Computed values

According to GGA-PBEsol, monoclinic beryllium magnesium zinc sulfide (Be₂Mg₅ZnS₈) in C2 has a volume of 20 Å³ per atom.
At the DFT-LDA level, orthorhombic intermetallic Hf₄Zr₂GaBi₂ in Amm2 shows a volume of 21 Å³ per atom.
According to N12, tetragonal Cd₂OSe in I-42d has a volume of 21 Å³ per atom.
According to PET-OMAD-S (machine-learned potential), orthorhombic vanadium platinum boride (V₃PtB₄) in Pmmm has a volume of 9 Å³ per atom.
At the r²SCAN level, triclinic Ir₄Pt₆Ni₂CuAu₃ in P1 (pressurized to 3 GPa) shows a volume of 14 Å³ per atom.
According to r²SCAN, monoclinic lanthanum molybdenum aluminum carbide (La₂Mo₂Al₂C) in C2/m has a volume of 21 Å³ per atom.
At the GGA-PBEsol level, monoclinic Ce₂CuAgO₂S₂ in P2₁/m shows a volume of 16 Å³ per atom.
According to LAK, Hf3ZrN4 in Pm-3m has a volume of 12 Å³ per atom.
At the PET-OMat-S (machine-learned potential) level, tetragonal intermetallic Co₅Al in P4/mmm shows a volume of 11 Å³ per atom.
At the MACE-MPA-0 (machine-learned potential) level, orthorhombic Ca₂Co₂SiN in Immm (biaxial ε∥ = -1.5%, (010) plane) shows a volume of 16 Å³ per atom.
According to MACE-MPA-0 (machine-learned potential), Cs4CdZnPb2 in C2/m has a volume of 47 Å³ per atom.
At the GGA-PBEsol level, tetragonal Cd₄MnS₄Se in I-4 (spin-polarized, FM) shows a volume of 24 Å³ per atom.
According to SevenNet-0 (machine-learned potential), chalcopyrite MgSiAs₂ (biaxial ε∥ = -4.5%, (100) plane) has a volume of 23 Å³ per atom.
At the GGA-PBEsol level, trigonal intermetallic Fe₇Ni₂ in P-3m1 shows a volume of 11 Å³ per atom.
At the PET-OMat-S (machine-learned potential) level, trigonal intermetallic Ag₄CuIn₃ in P3m1 shows a volume of 20 Å³ per atom.
At the SevenNet-l3i5 (machine-learned potential) level, triclinic Ge₆TeSe₃S₂ in P1 (biaxial ε∥ = -1%, (001) plane) shows a volume of 24 Å³ per atom.
At the SevenNet-l3i5 (machine-learned potential) level, Nb3Cu5 in P4/mmm (remark: doubtful: it relaxed to a cell whose proportions differ from the given one's by over 8%) shows a volume of 14 Å³ per atom.
At the GGA-PBEsol level, rhombohedral Ge₄SO₇ in R3 shows a volume of 10 Å³ per atom.
According to vdW-DF2, Ga2BNAs2 in P3m1 has a volume of 18 Å³ per atom.
At the GGA-PBEsol level, tetragonal rubidium mercury tin selenide (Rb₂HgSnSe₄) in I-42m shows a volume of 30 Å³ per atom.
According to r²SCAN+D4+SOC, orthorhombic calcium silver antimonide (CaAgSb) in Pnma (biaxial ε∥ = +0.5%, (001) plane) has a volume of 25 Å³ per atom. Experimentally, unstrained CaAgSb (Pnma) has a volume of 24.75 Å³/atom (diffraction).
At the r²SCAN level, monoclinic cesium silver gold selenide (CsAgAu₂Se₂) in C2/m (biaxial ε∥ = +1.6%, (001) plane) shows a volume of 32 Å³ per atom.
At the SevenNet-l3i5+D3(BJ) (machine-learned potential) level, pentaerythritol (C₅H₁₂O₄) (pressurized to 2 GPa) shows a volume of 7 Å³ per atom. Experiment gives C5H12O4 (I-4) at ambient pressure a volume of 7.49 Å³/atom (15 K, diffraction).
At the GGA-PBEsol level, monoclinic Mn₂SiGe in P2₁ (biaxial ε∥ = +1.6%, (001) plane) shows a volume of 12 Å³ per atom.